Within PET-OMat-S (machine-learned potential), BaPdF4 in I4/mcm (-2.25% biaxial strain in the (110) plane, other dimensions held) is found to have an energy relative to the unstrained cell of 7.361 meV/atom and a mean in-plane stress, positive in tension of -3.076 GPa. rhombohedral KMn₂As₂O₈ in R3̄, no. 148 was studied in DFT-r2SCAN, where its largest spin moment on one atom equals 4.180 μB. Within DFT-PBE, Ga5PSb4 in R3m is found to have a formation energy of -0.16 eV/atom. Within DFT-HSE06, rhombohedral silver scandium fluoride (AgScF₄) in R3̄m, no. 166 is found to have a computed band gap of 4.49 eV. Within DFT-PBE, ferroelectric LiNbO₃ in R3c, no. 161 (+2.4% [0001] uniaxial strain) is found to have a hole mass (harmonic mean over directions) of 2.056 m_e, an energy relative to the unstrained cell of 3.331 meV/atom and a uniaxial stress, positive in tension of 4.372 GPa. When ZnTe (phase not stated) at ambient pressure is measured, the band gap is 2.26 eV (300 K, direct; zincblende and wurtzite not distinguished). Within WC, hexagonal zinc telluride (ZnTe) in P6₃/mmc, no. 194 (at a pressure of 1 GPa) is found to have a computed band gap of 0.00 eV. In experiments on unstrained GaS (P63/mmc), the smallest direct gap is 2.8 eV (298 K, approximate one-photon absorption edge). β-GaS ((0001)-plane biaxial strain: -0.8%) was studied in PBE+D3, where its computed smallest direct gap equals 1.823 eV. Within MACE-MPA-0 (machine-learned potential), tetragonal AuAgZn₂ intermetallic in P4/mmm, no. 123 is found to have a bulk modulus of 95 GPa. Experiment gives unstrained LaCuOS (P4/nmm) a volume of 17.00 Å³/atom (diffraction). Within PET-MAD-S 1.6 (machine-learned potential), tetragonal LaCuOS in P4/nmm, no. 129 (-3% [110] uniaxial strain) is found to have a volume of 16.6 Å³/atom. Within DFT-PBE, TaWCo6 in P-6m2 (-1% biaxial strain in the (10-10) plane) is found to have a spin polarisation near the Fermi level of 12.51 %, an energy relative to the unstrained cell of 3.855 meV/atom and a mean in-plane stress, positive in tension of -4.914 GPa. orthorhombic hafnium zirconium oxide (Hf₃ZrO₈) in Amm2, no. 38 (+3% [001] uniaxial strain) was studied in MACE-MPA-0 (machine-learned potential), where its energy relative to the unstrained cell equals 7.374 meV/atom and its uniaxial stress, positive in tension equals 6.539 GPa. orthorhombic SnSi₃C₄ in Amm2, no. 38 (-0.8% [100] uniaxial strain) was studied in GFN1-xTB (tight binding) (remark: without LO-TO splitting), where its highest zone-center phonon equals 814 cm-1. A 2D sheet of tungsten molybdenum sulfide (WMoS₄) (biaxial in-plane strain ε = -1%) was studied in DFT-PBE, where its hole mass (harmonic mean over directions) equals 0.501 m_e, its energy relative to the unstrained cell equals 3.415 meV/atom and its mean in-plane stress, positive in tension equals -1.769 N/m. Within MACE-MPA-0 (machine-learned potential), orthorhombic In₇P₃Sb₄ in Imm2, no. 44 (+1% [100] uniaxial strain) is found to have a volume of 31.8 Å³/atom. Within SCAN, rhombohedral GeSi₃ in R3m, no. 160 is found to have a computed smallest direct gap of 1.451 eV. SnGeSi in P3m1 (-2.4% uniaxial strain along [0001]) was studied in PET-MAD-S 1.6 (machine-learned potential), where its volume equals 25.5 Å³/atom. Experiment gives ZnS (cubic, F-43m) an electronic permittivity of 5.13. Experiment gives ZnS (wurtzite, P63mc) a size of the birefringence of 0.004 (single crystal, at 1400 nm). Experiment gives ZnS (β, F-43m) a refractive index of 2.3 (300 K). wurtzite ZnS was studied in DFT-PBE, where its lowest optical phonon at the zone centre (negative if imaginary) equals 67.05 cm⁻¹, its mean electronic relative permittivity equals 5.845, its long-wavelength refractive index (mean over directions) equals 2.418 and its birefringence (extraordinary less ordinary index) equals 0.023. monoclinic Ge₂STe in Pm, no. 6 ((001)-plane biaxial strain: +0.8%) was studied in PET-OMat-S (machine-learned potential), where its lowest optical phonon at the zone centre (negative if imaginary) equals 69.15 cm⁻¹. Experimentally, CdS (F-43m) has a highest zone-centre phonon of 246 cm⁻¹ (film, 4.1 nm, 100 K, in situ resonant Raman). wurtzite CdS in P63mc was studied in r2SCAN+D4 (remark: without LO-TO splitting), where its highest zone-center phonon equals 300 cm-1. Within DFT-PBE, cubic TiPtZn₂ intermetallic in Fm3̄m, no. 225 is found to have a mean Fermi velocity of 2.084 10⁵ m/s. tetragonal strontium titanium tin oxide (Sr₃Ti₂SnO₉) in P4/mmm, no. 123 ((001)-plane biaxial strain: +4.5%) was studied in PBE0, where its computed band gap equals 3.73 eV. Within DFT-PBE, monoclinic cadmium zinc gallium oxide (CdZnGa₄O₈) in C2/m, no. 12 is found to have a formation energy of -1.60 eV/atom. hexagonal ZrRuBi intermetallic in P6̄2m, no. 189 was studied in SCAN (remark: doubtful: it includes the strain energy of another functional's geometry), where its formation energy equals -0.22 eV/atom. Within PBE+D3(BJ), trigonal Mo₂SSe₂Te in P3m1, no. 156 is found to have a lattice constant a of 3.296 Å, a lattice constant c of 12.82 Å, a density of 7.014 g/cm³, a mean distance to the nearest neighbour of 2.522 Å, a shortest distance from Mo to its first shell of neighbours of 2.426 Å and a longest distance from Mo to its first shell of neighbours of 2.698 Å. Within SevenNet-l3i5 (machine-learned potential), GaCoO3 in Pm-3m is found to have a bulk modulus of 198 GPa. anti-CdCl2-type Cs₂O (at a pressure of 4 GPa) was studied in DFT-PBEsol, where its hole mass (harmonic mean over directions) equals 1.117 m_e. In the lab, unstrained SiO2 (hexagonal, P3121) shows a band gap of 8.9 eV (direct). Within HSE06@PBE, α-quartz SiO₂ ((0001)-plane biaxial strain: +2%) is found to have a computed band gap of 7.41 eV. Within DFT (LDA), MnFePd3Co3 in Amm2 is found to have a magnetic moment of 1.48 μB/atom. Within PET-MAD-S 1.6 (machine-learned potential), rhombohedral Li₅NCl₂ in R3̄m, no. 166 (-0.75% [11̄00] uniaxial strain) is found to have a volume of 13.5 Å³/atom. Within DFT-PBEsol, a 2D sheet of TiSeTe is found to have a work function of 5.22 eV. Within rev-vdW-DF2, t-BaSnF₄ (-2.4% (001) biaxial strain, out-of-plane dimension fixed) is found to have a computed band gap of 3.39 eV. trigonal Zn₂SSe in P3m1, no. 156 was studied in Stillinger-Weber (force field), where its lowest optical phonon at the zone centre (negative if imaginary) equals 56.14 cm⁻¹.